First-principles data

compound; symmetry; theory; net magnetization [Bohr magnetons per atom]; lab value
tetragonal Ga2MnSe4; I-42m; DFT (r2SCAN); 0.00; -
monoclinic RhLa4O7; C2/m; DFT (r2SCAN); 0.08; -
EuAuP; P63/mmc; DFT (r2SCAN); 2.34; -
RuOF3; P212121; DFT (r2SCAN); 0.00; -
tetragonal GaPtO4; I4_1md; DFT (r2SCAN); 0.17; -
monoclinic CrBiO4; P2/c; r2SCAN+U+rVV10; 0.17; -
tetragonal VLaSrO4; I4mm; r2SCAN+U; 0.00; -
cubic perovskite NiKF3; -; r2SCAN+U; 0.00; -
orthorhombic FeNaCl4; P2_12_12_1; r2SCAN+U+rVV10; 0.00; -
MgCrVO4; Imma; r2SCAN+U; 0.14; -
monoclinic Cr5InSe8; Cm; DFT (r2SCAN); 1.07; -
perovskite YTiO3; Pnma; r2SCAN+U; 0.20; saturation moment per atom = 0.168 μB (orthorhombic GdFeO3-type perovskite, single crystal, 5 K, SQUID magnetometry)
triclinic AgSb2F12; P-1; r2SCAN+rVV10; 0.00; -
KNpO2(NO3)3; C2/c; DFT (r2SCAN); 0.06; -
orthorhombic Cu3Ca2O5; Cmmm; DFT (r2SCAN); 0.00; -
LuVO3; Pnma; r2SCAN+U; 0.40; -
hexagonal Gd2O2S; P-3m1; DFT (r2SCAN); 0.00; -
monoclinic NiCaF5; C2/c; r2SCAN+U; 0.00; -
trigonal MnMgTeO6; P312; r2SCAN+U; 0.00; -
tetragonal AgBaF4; I4/mcm; DFT (r2SCAN); 0.00; -
mullite-type Mn2BiO5; -; r2SCAN+U; 0.00; -
YBiNi2O6; R3; r2SCAN+U; 0.00; -
NaGe2VO6; C2/c; r2SCAN+U; 0.00; -
monoclinic WCoPb2O6; C2/m; r2SCAN+U; 0.00; -
triclinic RuP2O7; P-1; DFT (r2SCAN); 0.00; -
orthorhombic Ni11Zn2O13; Immm; r2SCAN+U; 0.00; -
monoclinic Rh2NiSe4; C2/m; DFT (r2SCAN); 0.00; -
Fe2AlB2; Cmmm; DFT (r2SCAN); 0.60; saturation moment per atom = 0.5 μB (orthorhombic AlFe2B2 type, powder, SQUID magnetometry)
Ca2AlMoO6; P21/c; r2SCAN+U; 0.10; -
Sr4MnTiO8; Cmmm; r2SCAN+U; 0.00; -
hexagonal EuCl3O12; P6_3/m; DFT (r2SCAN); 0.38; -
orthorhombic Ta4FeCoO12; Cmmm; r2SCAN+U; 0.00; -